Simulation summary

formula	space group	case	method	remark	result	lab value
Zn4SSe2Te	P3m1	-	PBEsol+D3(BJ)	-	average electron effective mass 0.12 m_e	-
Na₅SbF₂	P4/mmm	external pressure of 12 GPa	r2SCAN+D3(BJ)	-	N(E) within ~0.2 eV of EF 0.246 states/eV per atom	-
gamma-P₃N₅	-	-1.2% equibiaxial strain in (001)	PET-OMat-S (machine-learned potential)	-	cell volume per atom 9.5 Å3/atom	unstrained P3N5 (Imm2): volume = 9.25 Å³/atom (diffraction)
ordered Zr₀.₅Ti₀.₅O₂	Cmmm	+2.4% equibiaxial strain in (001)	PET-MAD-S 1.6 (machine-learned potential)	-	strain energy Es 14.26 meV per atom; average in-plane stress (tensile positive) 7.891 GPa	-
Sr2ZrMnO6	Fm-3m	-	PBE+U	-	ΔEf -3.12 eV per atom	-
ordered In₀.₅Ga₀.₅As	P3m1	-	PET-OMAD-S+D3(BJ) (machine-learned potential)	-	ΔEf -0.16 eV per atom	-
W₂Nb₂S₄Te₃Se	-	2D form	DFT-PBEsol	doubtful	workfunction 5.62 eV	-
AlFe₂Mn	I4/mmm	external pressure of 3 GPa	DFT-PBEsol	-	a 3.942 Å; unit cell dimension c 5.566 Å; ρ 7.433 g/cm3; average nearest-neighbor distance 2.413 Å; d_min(Mn–first shell) 2.413 Å; longest Mn–X distance (X = first-shell neighbor) 2.413 Å	-
ordered Si₀.₅Ge₀.₅	P2₁/m	+1.2% equibiaxial strain in (001)	DFT-PBE	-	cell volume per atom 22.5 Å3/atom	-
LiScS2	P3m1	on the lattice of LiGaS2	GW (G₀W₀@PBE)	-	computed Eg 3.38 eV	-
Pb2TiSnO6	P4mm	+1% biaxial strain in the (001) plane	DFT-PBEsol	-	cell volume per atom 13.1 Å3/atom	-
Mn₂BaAs₂	I4/mmm	nonmagnetic calculation	rSCAN	-	N(E) within ~0.4 eV of EF 1.179 states/eV per atom	-
BiCuO₂	Immm	-1.5% equibiaxial strain in (010)	DFT-PBEsol	-	reciprocal of the direction-averaged inverse hole effective mass 1.280 m_e; strain energy Es 4.721 meV per atom; average in-plane stress (tensile positive) -2.893 GPa	-
NbScO₄	P-4m2	-	SevenNet-0 (machine-learned potential)	-	cell volume per atom 10.7 Å3/atom	-
CdGeO₃ ilmenite	-	-	DFT (r2SCAN)	-	ρ 6.779 g/cm3; average nearest-neighbor distance 1.954 Å; a 5.125 Å; unit cell dimension c 15.06 Å; mean bond length between the Cd site and its 6 nearest neighbours 2.341 Å	a = 5.099, c = 14.932 Å (structure refinement); CdGeO3 (diopside type, C2/c): density = 5.7 g/cm³ (direct density measurement)
GaCuSeTe	I2₁2₁2₁	+2% equibiaxial strain in (001)	DFT (LDA)	-	longest Se–X distance (X = first-shell neighbor) 2.462 Å; lattice strain perpendicular to the (001) planes -2.390 %	-